1. lead hafnate (PbHfO3) [I4cm, #108]: r2SCAN volume per atom 14 Å^3/atom [measured: PbHfO3 (Pbam): volume = 14.12 Å³/atom (diffraction)]
2. LuAlF6 [P21/c]: r2SCAN optical permittivity ε_opt 1.97, lowest optical phonon frequency at Γ 52 1/cm, top of the phonon spectrum at Γ with the LO–TO correction applied 713 1/cm
3. Tl2IBr [Cmcm, #63]: r²SCAN+rVV10 E_form -0.8 eV/atom
4. titanium(III) oxyfluoride (TiOF) [Pmmn, #59]: rev-vdW-DF2 density ρ 3.97 g/cm3, energy above the convex hull of competing phases 88 meV/atom, Fermi-level density of states 0.50 per eV per atom [measured: TiOF (rutile, P42/mnm): density = 4.22 g/cm³ (X-ray density, X-ray cell)]
5. 1T-tantalum carbosulfide: PBEsol phonon-limited resistivity along the most conductive direction at room temperature 30.94 μΩ cm, resistivity anisotropy ρ_max/ρ_min 16.76, electron-phonon resistivity at 77 K in the Ziman approximation 7.16 μΩ cm, temperature coefficient of the phonon-limited resistivity at room temperature 0.38 % per K, Drude scattering time τ at room temperature 7.0 fs, plasma frequency (PBEsol) 3.95 eV
6. RbIn2BrCl2 [Immm]: optB86b-vdW magnetization M 0.0 μB/atom
7. LiYO4 [C2, #5]: a learned potential, on a structure that the potential relaxed and DFT didn't equilibrium volume V_0 from ML force field relaxation only (no DFT relaxation) 11.73 Å^3/atom, formation energy from a machine-learning potential on its own relaxed structure without DFT relaxation -2.102 eV/atom, ΔE_MLIP vs. competing phases (MLIP-relaxed, not DFT-relaxed) 132 meV/atom
8. NaMgAlF6 [Imma, #74]: r2SCAN volume per atom 14 Å^3/atom
9. K2PtAs2 [Cmcm, #63]: r²SCAN+rVV10 theoretical minimum direct energy gap 0.33 eV
10. Pd5As [C2/m, #12]: r2SCAN photon-energy span of the hyperbolic band 0.00 eV, chroma √(a*² + b*²) 5, lightness L* 82, a* (CIE 1976 L*a*b*) 0.00, CIE b* 5, minimum ħω_p over polarizations 3.38 eV
11. Mn3AgAu [I4mm]: r2SCAN volume per atom 16 Å^3/atom
12. PbBiO2Cl [I4mm, #107]: HSE06 theoretical minimum direct energy gap 2.85 eV [measured: PbBiO2Cl (alloy, I4/mmm): band gap = 2.4 eV (absorption edge in diffuse reflectance at ambient pressure)]
13. Sr7ClF13 [P-6, #174]: HSE06 theoretical bandgap 7.9 eV
14. HgUO4 [R-3m]: r²SCAN+rVV10 lowest optical phonon frequency at Γ 73 1/cm, top of the phonon spectrum at Γ with the LO–TO correction applied 646 1/cm, mean wavenumber of the polar vibrational modes 173 1/cm
15. Mg5ScAl7Si5N18 [P1]: r2SCAN maximum longitudinal piezoelectric stress coefficient 1.98 C/m², largest d_33 over all crystal orientations 8.8 pC/N, maximum piezoelectric voltage constant g_33 72.9 mV m/N, hydrostatic piezoelectric strain constant 2.1 pC/N, maximum electromechanical coupling coefficient k_t² 11.5 %, max. thickness-shear k² 11.4 %
16. fluorite-type copper dialuminide: r²SCAN+rVV10 density ρ 4.16 g/cm3, energy above the convex hull of competing phases -43 meV/atom, cohesive energy 4.07 eV/atom, Fermi-level density of states 0.27 per eV per atom [measured: CuAl2 (θ, I4/mcm): density = 4.27 g/cm³]